{"compound": "sodium peroxide", "space_group": "No. 194", "system": "1.5 GPa", "method": "r2SCAN", "minimum optical phonon frequency ω_min at the Γ point (imaginary modes negative) [cm-1]": 114.8, "average electronic part of the relative permittivity": 2.476, "direction-averaged n(0)": 1.574, "birefringence (ne − no)": 0.199}
{"compound": "Cu2CdTiS2Se2", "space_group": "Fmm2", "method": "PET-OMat-S (machine-learned potential)", "E_form [eV/atom]": -0.64}
{"compound": "Sn5GeAs6", "space_group": "Cm", "method": "optB88-vdW", "E_form [eV/atom]": -0.05}
{"compound": "wurtzite-derived Mg2PN3", "system": "uniaxial [001] strain of +1%, laterally clamped", "method": "r²SCAN+D3(BJ)", "E(ε) − E(0) [meV/atom]": 0.703, "tension-positive uniaxial stress [GPa]": 2.100}
{"compound": "calcium titanium copper germanide CaTiCu2Ge", "space_group": "No. 119", "system": "cell parameters taken from CaTiIr2Ge", "method": "PBEsol", "remark": "doubtful", "phonon-limited in-plane resistivity ρab at 300 K [uOhm cm]": 70.41, "phonon resistivity ρph parallel to c at T = 300 K [uOhm cm]": 210.3, "EPC constant λ": 0.280, "electron mean free path at 300 K [nm]": 4.125}
{"compound": "ordered GaSe0.5S0.5", "space_group": "No. 1", "method": "HSE06+D3(BJ)", "cell volume per atom [Å3/atom]": 22.3}
{"compound": "ordered LiZnAs0.5P0.5", "space_group": "No. 8", "system": "uniaxial strain ε = -1.2% along [100]", "method": "r2SCAN", "minimum optical phonon frequency ω_min at the Γ point (imaginary modes negative) [cm-1]": 89.58, "average electronic part of the relative permittivity": 10.66, "direction-averaged n(0)": 3.265}
{"compound": "GaAl2BN4", "space_group": "No. 82", "system": "9 GPa", "method": "HSE06", "calculated minimum direct energy gap [eV]": 4.388}
{"compound": "barium strontium silicide Ba2SrSi6", "space_group": "No. 148", "method": "rSCAN", "density of states within about 0.4 eV of the Fermi energy [states/eV per atom]": 0.250}
{"compound": "ordered Hf0.5Zr0.5O2", "space_group": "No. 65", "method": "r2SCAN", "minimum optical phonon frequency ω_min at the Γ point (imaginary modes negative) [cm-1]": 113.8, "direction-averaged lattice contribution to the thermal conductivity at 300 K [W/m·K]": 20.57, "isotropic average of the lattice thermal conductivity tensor at 300 K in the absence of isotopic disorder [W/m·K]": 20.78}
{"compound": "zinc aluminum tin arsenide ZnAl2SnAs4", "space_group": "No. 121", "method": "TASK", "calculated E_gap [eV]": 1.64}
{"compound": "Ge4Si3C", "space_group": "No. 6", "method": "PET-OMat-S (machine-learned potential)", "minimum optical phonon frequency ω_min at the Γ point (imaginary modes negative) [cm-1]": 41.20}
{"compound": "V-Fe compound VFe", "space_group": "No. 11", "method": "r2SCAN", "remark": "not the ground state; doubtful", "net magnetic moment μ [μB per atom]": 0.62, "measured": "VFe (Pm-3m): net moment = 0.41 μB/atom (roughly)"}
{"compound": "strontium scandium hafnium oxide SrSc2HfO6", "space_group": "No. 148", "method": "r2SCAN", "cell volume per atom [Å3/atom]": 15.1}
{"compound": "In6GaPAs6", "space_group": "No. 160", "method": "r²SCAN+D3(BJ)-ATM", "cell volume per atom [Å3/atom]": 27.0}
{"compound": "SrCd2C3N6", "space_group": "No. 12", "method": "TPSS", "hole conductivity effective mass (directional harmonic mean) [m_e]": 1.248}
{"compound": "Mg4Cu2SnGe", "space_group": "P-6m2", "method": "PET-MAD-S 1.6 (machine-learned potential)", "E_form [eV/atom]": -0.03}
{"compound": "strontium magnesium gold silicide SrMgAu2Si2", "space_group": "No. 164", "method": "HSE06", "remark": "without LO-TO splitting", "highest-frequency Γ mode without LO–TO splitting [cm-1]": 280}
{"compound": "Ti-Mo compound Ti3Mo", "space_group": "No. 63", "method": "HSE06", "remark": "without LO-TO splitting", "highest-frequency Γ mode without LO–TO splitting [cm-1]": 269}
{"compound": "AgCuHgSnS4", "space_group": "No. 82", "system": "ε_biax = +0.5% in the (100) plane", "method": "MACE-MPA-0 (machine-learned potential)", "E(ε) − E(0) [meV/atom]": 0.144, "average in-plane stress (tensile positive) [GPa]": 0.196}
{"compound": "silver sulfide Ag2S3", "space_group": "No. 43", "method": "PBEsol", "cell volume per atom [Å3/atom]": 22.2}
{"compound": "Se5S3", "space_group": "No. 1", "system": "4 GPa", "method": "r²SCAN+D3(BJ)", "remark": "without LO-TO splitting", "highest-frequency Γ mode without LO–TO splitting [cm-1]": 422}
{"compound": "In3GaSe3S", "space_group": "Cm", "system": "+1% uniaxial strain along [001]", "method": "r²SCAN+D3(BJ)", "E(ε) − E(0) [meV/atom]": 0.587, "tension-positive uniaxial stress [GPa]": 0.687}
{"compound": "ordered MnCdS0.5Se1.5", "space_group": "No. 160", "method": "HSEsol", "remark": "not the ground state", "net magnetic moment μ [μB per atom]": 1.25}
{"compound": "Sc5FePo6", "space_group": "No. 162", "method": "rev-vdW-DF2", "remark": "not the ground state", "density of states within about 0.4 eV of the Fermi energy [states/eV per atom]": 0.876, "spin polarisation near the Fermi level [%]": -21.90, "largest local spin magnetic moment μ_spin [μB]": 2.637}
{"compound": "2H-WSe2", "space_group": "P63/mmc", "system": "+3.6% shear strain between [11-20] and [1-100]", "method": "optB88-vdW", "calculated minimum direct energy gap [eV]": 1.437, "measured": "unstrained WSe2 (P63/mmc): smallest direct gap = 1.62 eV (300 K, piezoreflectance)"}
{"compound": "magnesium aluminum titanium oxide MgAl2TiO6", "space_group": "No. 146", "method": "HSE06", "lattice parameter along the a axis [Å]": 4.909, "lattice parameter c [Å]": 13.25, "ρ_calc [g/cm³]": 4.001, "average nearest-neighbor distance [Å]": 1.884}
{"compound": "zinc silicon nitride", "space_group": "No. 122", "system": "ε_biax = +2% in the (110) plane", "method": "PET-MAD-S 1.6 (machine-learned potential)", "cell volume per atom [Å3/atom]": 10.5}
{"compound": "Ta2GeB", "space_group": "No. 194", "method": "N12", "cell volume per atom [Å3/atom]": 14.4}
{"compound": "gold aluminum selenide AuAlSe2", "space_group": "No. 84", "method": "r2SCAN", "remark": "without LO-TO splitting", "highest-frequency Γ mode without LO–TO splitting [cm-1]": 429}
{"compound": "ScSbSe3", "space_group": "No. 11", "method": "PBEsol", "transverse elastic wave velocity in the polycrystal [km/s]": 1.682, "Debye temperature derived from elastic moduli [K]": 187.1}
{"compound": "V-Cr compound V4Cr", "space_group": "No. 87", "method": "PET-OMat-S (machine-learned potential)", "remark": "without LO-TO splitting", "highest-frequency Γ mode without LO–TO splitting [cm-1]": 265}